formula	space group	case	functional	remark	result	expt.
Ir$_3$Co$_4$Rh	No. 99	at 3 GPa	GGA-PBEsol	-	volume 12.1 Å³/atom	-
ordered Ba$_{0.2}$Ca$_{0.8}$Te$_{0.6}$Se$_{0.4}$	No. 8	(010) biaxial strain, ε = -1.2%	HSE	-	calculated band gap 2.37 eV	-
ordered Hf$_{0.5}$Zr$_{0.25}$Ti$_{0.25}$O$_2$	No. 111	(001) biaxial strain, ε = +1%	GGA-PBEsol	doubtful	hole mass (harmonic mean over directions) 2.595 m_e	-
Fe$_3$CoNi$_8$	No. 65	(001) biaxial strain, ε = +1.5%	HSE	-	density of states within about 0.4 eV of the Fermi level 0.211 states/eV per atom; spin polarisation near the Fermi level 1.91 %; largest spin moment on one atom 3.479 μB; energy relative to the unstrained cell 3.445 meV/atom; mean in-plane stress, positive in tension 3.326 GPa	-
Sr$_2$W$_2$N$_5$	No. 12	-	vdW-DF-cx	-	density of states within about 0.2 eV of the Fermi level 0.170 states/eV per atom	-
Mg$_4$La$_2$PtLi	No. 38	-	r2SCAN+SOC	-	formation energy -0.37 eV/atom	-
Pt$_5$PbGe	No. 123	-	HSE	-	formation energy -0.41 eV/atom	-
In2Ga2Al3As7	R3m	on the lattice of In2Ga2Al3P7	HSE	-	calculated band gap 1.29 eV	-
Co2Cu3NiAl6	Pm	+1.5% uniaxial strain along [001]	GGA-PBEsol	-	volume 12.2 Å³/atom	-
NaAuS$_2$	No. 63	-	r²SCAN	-	calculated band gap 0.49 eV	-
YSe	No. 216	-	GGA-PBEsol	-	volume 31.3 Å³/atom	YSe (Fm-3m): volume 23.76 Å³/atom (diffraction)
ZrTiZnGa	No. 119	(001) biaxial strain, ε = -1.2%	r²SCAN	-	strain normal to the (001) plane 1.460 %	-
PuIn$_3$	No. 123	(001) plane strained biaxially by +2.4%, remaining dimensions unchanged	GGA-PBEsol	not the ground state	mean distance to the nearest neighbour 3.278 Å; shortest distance from In to its first shell of neighbours 3.278 Å; longest distance from In to its first shell of neighbours 3.312 Å	-
TiV$_3$S$_2$Se$_4$Te$_2$	No. 156	-	rev-vdW-DF2	-	formation energy -0.72 eV/atom	-
KCN	No. 160	at 20 GPa	BLYP	-	calculated smallest direct gap 5.193 eV	-
CoTl$_2$	No. 70	-	MACE-MPA-0 (machine-learned potential)	-	formation energy 0.35 eV/atom	-